At the DFT-PBEsol level, MgAg2 (space group Cmcm) shows a maximum first-shell bond length around magnesium of 3.086 Å.

At the Stillinger-Weber (force field) level, ordered ZnS0.25Se0.75 (space group No. 160) shows a mean atomic volume of 22.1 Å³/atom.

According to GFN1-xTB (tight binding), 2H-WSe2 (-0.8% equibiaxial strain in (0001)) has a mean atomic volume of 18.6 Å³/atom. As measured, unstrained WSe2 (P63/mmc) has a volume of 20.15 Å³/atom (diffraction).

At the GLLB-SC level, CdGe2I6 (space group P-3m1) (+2% biaxial strain in the (0001) plane) (remark: doubtful) shows a harmonic average of the effective mass of holes over crystal directions of 1.370 mₑ.

At the DFT-PBEsol level, PbSnSi6 (space group No. 160) shows a mean atomic volume of 23.6 Å³/atom.

According to SCAN, Sn2GeSiO8 (space group Cmm2) has an electron effective mass of 0.23 mₑ.

At the DFT (LDA) level, Zn5S3Se2 (space group R3m) shows an electron effective mass of 0.14 mₑ.

At the PET-OMAD-S (machine-learned potential) level, ScCu2 (space group I4/mmm) (at 10 GPa) shows a mean atomic volume of 13.4 Å³/atom.

At the optB88-vdW level, Si (space group No. 12) (remark: doubtful: the gap is so narrow that the bands may be inverted) shows a harmonic average of the effective mass of holes over crystal directions of 0.252 mₑ. As measured, Si (Fd-3m) has a hole mass of 0.55 m_e (density-of-states).

At the hybrid DFT (HSE06) level, a 2D sheet of GeBi2Te4 shows an ionization energy of 5.44 eV.

According to MACE-MPA-0 (machine-learned potential), Ag2TaNbO6 (space group R3) has a Hill-averaged shear modulus G_H of 38.98 GPa, an isotropic Young's modulus in the Voigt–Reuss–Hill (VRH) scheme of 105.8 GPa, an elastic stiffness c11 of 201.7 GPa, an elastic stiffness c12 of 103.1 GPa, an elastic stiffness c13 of 82.52 GPa and an elastic stiffness c33 of 176.8 GPa.

At the DFT (r2SCAN) level, Pb2SbBr (space group No. 156) ((0001) plane strained biaxially by +1.5%, remaining dimensions unchanged) shows an energy difference ΔE with respect to the unstrained lattice of 2.813 meV per atom and an average in-plane stress (tensile positive) of 0.780 GPa.

According to PBE+D3(BJ), Pt3TaS6Se2 (space group No. 10) (-1% equibiaxial strain in (100)) has a unit-cell edge length a of 5.294 Å, a b-axis length of 3.527 Å, a c-axis lattice parameter of 12.08 Å, a theoretical density of 8.221 g/cm^3, a mean nearest-neighbour distance of 2.425 Å and a shortest Pt–neighbor distance in the first coordination shell of 2.374 Å.

At the DFT (LDA) level, ZrPI (space group No. 156) shows an elastic stiffness c13 of 9.15 GPa, an elastic stiffness c33 of 52.87 GPa, an elastic stiffness c44 of 15.35 GPa and a Hill-averaged Poisson ratio of 0.208.

At the PET-OMat-S (machine-learned potential) level, GaScSe2Te (space group No. 160) (remark: doubtful: it includes the strain energy of another functional's geometry) shows a formation energy per atom of -0.89 eV/atom.

According to PBEsol+D3, PbSiGe6 (space group No. 38) (uniaxial ε_[010] = +1.6%, ε_⊥ = 0) (remark: doubtful: the k-mesh, or the interpolation on it, may be too coarse) has a DOS near E_F (about ±0.2 eV) of 0.078 states/eV per atom.

According to DFT-PBEsol, HfZrS4 (space group P21/m) has a mean atomic volume of 19.4 Å³/atom.

According to DFT-PBEsol, Ag5PS4I2 (space group No. 38) has a calculated VBM–CBM gap of 0.96 eV.

At the vdW-DF level, BiY4AsO4 (space group No. 12) (-4.5% [010] uniaxial strain) shows a DOS near E_F (about ±0.2 eV) of 0.147 states/eV per atom, an energy difference ΔE with respect to the unstrained lattice of 11.93 meV per atom and an axial stress under uniaxial loading (tensile positive) of -4.136 GPa.

According to PET-OMat-S (machine-learned potential), PtKS6I (space group No. 163) has a formation energy per atom of 0.08 eV/atom.

According to DFT (LDA), CaCs2H2Cl2 (space group No. 123) has a mean atomic volume of 28.5 Å³/atom.

At the DFT (LDA) level, Mg2SiO4 (space group No. 227) (-2.4% [110] uniaxial strain) shows an electron effective mass of 0.40 mₑ.

According to PET-OMat-S (machine-learned potential), tetragonal TiH2 (-1% equibiaxial strain in (110)) (remark: without LO-TO splitting) has a highest optical phonon frequency at Γ of 1329 cm⁻¹.

According to GFN1-xTB (tight binding), a 2D sheet of PtSSe (strained +0.8% along both in-plane axes) has an energy difference ΔE with respect to the unstrained lattice of 1.097 meV per atom and an average in-plane stress (tensile positive) of 0.564 N/m.